With LDA, we obtain for Cd2Zn3S2Se3 in R3m (under biaxial strain of +2% in the (11-20) plane) a theoretical minimum vertical band gap of 0.445 eV. With HISS, we obtain for W2RuCu in Cmmm (in the W2RuPt lattice) a theoretical energy band gap of 0.00 eV. Calculations on PdPtNi2 in P4/mmm (in the FePtNi2 lattice) with SCAN yield a DOS within ~0.2 eV of E_F of 1.083 states/eV per atom, a ⟨v_F⟩ of 3.401 10⁵ m/s, a spin polarisation of the electronic states near the Fermi level of -65.48 % and a max. atomic spin moment m_s of 0.915 μB. Calculations on BaSrBiF in P4/nmm (on the lattice of BaCaBiF) with HSE06 yield a theoretical minimum vertical band gap of 1.173 eV. With vdW-DF3-opt2, we obtain for Hg3SbAs2P3 in Cm (remark: doubtful: it includes the strain energy of another functional's geometry) a formation energy of 0.09 eV atom⁻¹. With PET-OMAD-S (machine-learned potential), we obtain for YAgIn5 in P4/mmm a bulk modulus B of 58 GPa. With rVV10, we obtain for BaSrGe4P4 in P2/m (remark: without LO-TO splitting) an ω_max(Γ) of 293 cm-1. Calculations on Mn2CoSn in F-43m with HSE06 yield a net spin moment of 2.26 μB per atom. Measurements on it find a saturation moment per atom of 0.745 μB (polycrystal, 5 K, SQUID). Calculations on Ca4Ta2O9 in P63/m with HSE06 yield a theoretical minimum vertical band gap of 6.346 eV. With r2SCAN, we obtain for Ni5Cu in P4/mmm a unit cell dimension a of 2.471 Å, a cell length c of 10.48 Å, a mass density of 9.263 g/cm^3 and an average nearest-neighbor distance ⟨d_NN⟩ of 2.449 Å. Calculations on CaSF in C2/m with r2SCAN yield a softest optical mode frequency at q = 0 (negative if unstable) of 82.88 cm-1. Calculations on IrAlCu6 in P4/mmm with PET-MAD-S 1.6 (machine-learned potential) yield a softest optical mode frequency at q = 0 (negative if unstable) of 120.8 cm-1.